Calculated properties

| formula | space group | functional | cell volume per atom [A^3/atom] | experiment |
|---|---|---|---|---|
| cubic Fe3Si | Fm-3m, No. 225 | r²SCAN | 11 | volume 11.24 Å³/atom (diffraction) |